DFT results

r2SCAN run on AlOsRu6Zr6 (R-3), (4-3-11) surface finished: work function = 3.7 eV
r²SCAN+rVV10 run on Y2C electride (R-3m), (10-14) surface finished: work function = 2.8 eV; vs experiment: Y2C (R-3m): work function 2.9 eV (polycrystal, photoelectron spectroscopy)
LDA run on V3WRe5Al (I4/mmm), (102) surface finished: work function = 4.8 eV
r2SCAN run on Ti3CuAu2 (P4/nmm), (001) surface finished: work function = 4.7 eV
r2SCAN run on Bi2Ga6Rh8K (P4/mmm), (100) surface finished: work function = 4.2 eV
RPBE run on Ga9Ir3Dy2 (Cmcm), (310) surface finished: work function = 3.5 eV
r2SCAN run on GaEu3O (Pm-3m), (211) surface finished: work function = 2.5 eV
r2SCAN run on Mo2V3B12 (P6/mmm), (0001) surface finished: work function = 6.1 eV
r2SCAN run on SrRhGe3 (P4/nmm), (102) surface finished: work function = 4.0 eV
r²SCAN+rVV10 run on Ga4Au3Ca (P4/mmm), (102) surface finished: work function = 4.2 eV
r2SCAN run on MAX-phase GaV2C, (10-10) surface finished: work function = 4.3 eV
r2SCAN run on Zr2N (P42/mnm), (110) surface finished: work function = 3.3 eV
r2SCAN run on MoHfSi (Pnma), (001) surface finished: work function = 4.3 eV
PBEsol run on Ga2RhCo (Fm-3m), (331) surface finished: work function = 4.8 eV
r2SCAN run on GaNi3Mg2 (R-3m), (12-32) surface, NSP calculation finished: work function = 4.0 eV
PBEsol run on GaPd2Y (P63/mmc), (11-20) surface finished: work function = 4.0 eV